Computed values

trigonal SnGe3Si8 (P3m1, No. 156), -2.4% biaxial strain in the (0001) plane by MACE-MPA-0 (machine-learned potential) -> atomic volume 21.5 Å^3/atom
diamond cubic Si (Fd-3m) by DFT-PBE -> atomic volume 20.4 Å^3/atom; vs measured: volume 20.02 Å³/atom (298 K, diffraction)
Dy2CrBC (Pnma) by DFT-PBE -> atomic volume 16.9 Å^3/atom
monoclinic Zn4Pb7BaS12 (Pm, No. 6) by PET-OMat-S (machine-learned potential) -> atomic volume 25.0 Å^3/atom
orthorhombic ordered Mg0.25Zn0.75O (Amm2, No. 38) by DFT-PBE -> atomic volume 12.9 Å^3/atom
monoclinic SnAuAg2 (Pm, No. 6) by DFT-PBE -> atomic volume 19.5 Å^3/atom
monoclinic Bi3SbSe3Te3 (Cm, No. 8), +2% biaxial strain in the (001) plane by GFN1-xTB (tight binding) -> atomic volume 28.3 Å^3/atom
monoclinic ordered Ga0.5Al0.5P0.25Sb0.75 (Pm, No. 6) by PBE+D3 -> atomic volume 27.3 Å^3/atom
epsilon-Ti2N, -1% biaxial strain in the (001) plane by DFT-PBE -> atomic volume 12.2 Å^3/atom; vs measured: unstrained Ti2N (P42/mnm): volume 12.37 Å³/atom (diffraction)
SnGeSi2S8 (Imm2) by DFT-PBE -> atomic volume 21.0 Å^3/atom
rhombohedral ordered Hf0.4Ti0.6N (R-3m, No. 166), -0.5% uniaxial strain along [0001] by MACE-MPA-0 (machine-learned potential) -> atomic volume 10.4 Å^3/atom
trigonal GaBBi2 (P3m1, No. 156) by DFT-PBE -> atomic volume 26.9 Å^3/atom
monoclinic Sb2AsPO10 (C2, No. 5), +1.5% uniaxial strain along [001] by PET-OMAD-S (machine-learned potential) -> atomic volume 13.3 Å^3/atom
PbZnTe2 (R-3m) by PET-OMAD-S (machine-learned potential) -> atomic volume 27.5 Å^3/atom
orthorhombic ScGaMgO4 (Imma, No. 74) by MACE-MPA-0+D3(BJ) (machine-learned potential) -> atomic volume 11.3 Å^3/atom
monoclinic GaSc4YN6 (Cm, No. 8), -0.5% biaxial strain in the (100) plane by DFT-PBEsol -> atomic volume 11.5 Å^3/atom